[LDA] Co2SiGe in #123, +2% uniaxial strain along [110]: volume = 10.9 Å³/atom
[SevenNet-0 (machine-learned potential)] Hf3CoNiSi3 in Amm2, -1.6% biaxial strain in the (001) plane: volume = 15.1 Å³/atom
[PET-OMAD-S (machine-learned potential)] ZrTaSi2 in #59: volume = 16.6 Å³/atom
[PET-OMAD-S+D3(BJ) (machine-learned potential)] Ruddlesden-Popper Ba2ZrO4: volume = 16.3 Å³/atom [lab value: volume = 17.16 Å³/atom (diffraction)]
[LDA] ZnO in P4/mmm, -3% biaxial strain in the (001) plane: volume = 12.5 Å³/atom [lab value: unstrained ZnO (P63mc): volume = 11.80 Å³/atom (diffraction)]
[PBE] TmTbNiSb2 in #186: volume = 23.9 Å³/atom
[rigid-ion Morse (force field)] ZrGeSi2O8 in C2, C2 order with 100% unlike pairs: volume = 16.1 Å³/atom
[PBE] hafnium titanate in #164: volume = 27.2 Å³/atom